crystal & space group & case & method & remark & result & observed \\
\hline
NbVCN & P3m1 & (11$\bar{2}$0) in-plane biaxial strain of +1.5% & PBE & - & strain normal to the (11-20) plane -0.877 % & - \\
Bi2SeTe2 & - & sheet & HSEsol & - & calculated smallest direct gap 1.677 eV & - \\
Ni$_3$SO$_6$ & R3 & (0001) in-plane biaxial strain of +0.75% & HSE06 & not the ground state & largest spin moment on one atom 1.711 μB & - \\
CrLi$_2$O$_4$ & Cmcm & - & PBE+U & doubtful & mean electron mass 2.28 electron masses & - \\
LiNbO3-type MgSiO$_3$ & - & - & HSE06@PBE & - & calculated smallest direct gap 7.624 eV & MgSiO3 (enstatite, Pbca): band gap 8.8 eV (300 K, normal-incidence specular reflectance) \\
AlInSc$_2$N$_4$ & P2/m & - & HSE06 & - & calculated band gap 2.6 eV & - \\
VMoSe4 & P-6m2 & - & LDA & - & calculated band gap 0.0 eV & - \\
spinel Sn3N4 & Fd-3m & - & PBE0@PBE & - & calculated smallest direct gap 1.867 eV & band gap 1.55 eV (γ, spinel) \\
InSc$_2$YN$_4$ & Pmmm & (100) plane strained biaxially by +3%, remaining dimensions unchanged & PBEsol & - & hole mass (harmonic mean over directions) 0.564 m_e; energy relative to the unstrained cell 29.18 meV/atom; mean in-plane stress, positive in tension 12.07 GPa & - \\
Mg$_4$Cd$_4$Te$_7$Se & P3m1 & - & PET-OMat-S (machine-learned potential) & - & shear modulus (Hill average) 12.80 GPa; Young's modulus (Hill average) 34.28 GPa; elastic constant C11 53.83 GPa; elastic constant C12 29.66 GPa; elastic constant C13 22.98 GPa; elastic constant C33 60.92 GPa & - \\
Al5PAs4 & I-4 & -3% biaxial strain in the (001) plane & r²SCAN+D4 & - & calculated band gap 1.5 eV & - \\
In$_2$SeS & R3m & - & PBE+D3(BJ) & - & hole mass (harmonic mean over directions) 0.211 m_e & - \\
ZrTaMn & Imma & -1% biaxial strain in the (010) plane & PBE & - & volume 17 Å³ per atom & - \\
FeNi$_3$ & R$\bar{3}$m & P = 6 GPa & WC & - & net moment 1.1 μB per atom & FeNi3 (Cu3Au type, Pm-3m) at ambient pressure: saturation moment per atom 1.2 μB (0 K, ordered state) \\
In$_2$GeSiO$_7$ & Cm & +2% strain applied along the [010] axis & PBEsol & - & volume 13 Å³ per atom & - \\
NiFe$_3$B$_2$ & Cmcm & (001) in-plane biaxial strain of -2% & PBEsol & - & density of states within about 0.4 eV of the Fermi level 0.851 states/eV per atom; spin polarisation near the Fermi level -19.63 %; largest spin moment on one atom 1.726 μB; energy relative to the unstrained cell 11.48 meV/atom; mean in-plane stress, positive in tension -10.49 GPa & - \\
PtTiTe$_4$ & P2/m & P = 2 GPa & PBE+D3(BJ) & - & longest distance from Te to its first shell of neighbours 2.755 Å; change in volume -3.546 % & - \\
ordered In$_{0.5}$Ga$_{0.25}$Al$_{0.25}$O & P-3m1 & - & SevenNet-l3i5 (machine-learned potential) & - & elastic constant C44 25.38 GPa; Poisson's ratio (Hill average) 0.276; longitudinal speed of sound in a polycrystal 5.500 km/s; transverse speed of sound in a polycrystal 3.061 km/s; elastic Debye temperature 434.1 K & - \\
Ba2SnTiO6 & Fm-3m & -1% biaxial strain in the (001) plane & PBE & - & calculated smallest direct gap 2.807 eV & - \\
Cs2AuCuO4 & Amm2 & - & PBEsol & - & volume 23 Å³ per atom & - \\
Mg$_4$CaBaP$_4$ & P2/m & (100) in-plane biaxial strain of +3% & PBE+D3 & - & mean electron mass 0.34 electron masses & - \\
SnGeO4 & Cmmm & - & PBEsol & - & bulk modulus 211 GPa & - \\
GeSe & - & two-dimensional crystal & PBEsol & - & electron affinity 3.4 eV & - \\
GaInSe$_2$ & P3m1 & - & r²SCAN+D3(BJ) & - & hole mass (harmonic mean over directions) 0.301 m_e & - \\
SiGe & P6$_3$/mmc & - & RPBE & - & bulk modulus 61 GPa & - \\
TiS$_2$ & Fm$\bar{3}$m & P = 4 GPa & PW91 & - & calculated band gap 0.0 eV & TiS2 (C6 (CdI2 type), P-3m1) at ambient pressure: optical gap 0.7 eV (298 K, near-stoichiometric, slightly Ti-rich) \\
Ge$_2$ZrSnO$_6$ & R3m & P = 9 GPa & PBEsol & - & change in volume -7.176 % & - \\
ReWSe$_3$Te & P3m1 & - & PBE+D3(BJ) & - & density 9.677 g/cm³; mean distance to the nearest neighbour 2.560 Å; lattice constant a 3.381 Å; lattice constant c 12.73 Å; mean distance from the Re site to its 6 nearest neighbours 2.516 Å & - \\
α-Sn & Fd-3m & - & PBE & - & shear modulus (Hill average) 20.50 GPa; Young's modulus (Hill average) 51.64 GPa; elastic constant C11 55.04 GPa; elastic constant C12 26.17 GPa; elastic constant C44 25.93 GPa; Poisson's ratio (Hill average) 0.260 & C11 69 GPa (gray tin, 300 K), C12 29.3 GPa (gray tin, 300 K), C44 36.2 GPa (gray tin, 300 K); Sn (I41/amd): shear modulus 18.4 GPa (cast), Young's modulus 50 GPa, Poisson's ratio 0.36 \\
TeSe & P6$_3$mc & - & SevenNet-0 (machine-learned potential) & doubtful: it relaxed to a cell whose proportions differ from the given one's by over 8% & energy of formation 0.1 eV per atom & - \\
W$_2$HfGeO$_8$ & P4/mmm & - & PBEsol & - & density of states within about 0.4 eV of the Fermi level 0.458 states/eV per atom & - \\
CaF2-type CoSi$_2$ & - & (001) in-plane biaxial strain of +2% & RPBE & without LO-TO splitting & top optical phonon 348 cm⁻¹ & - \\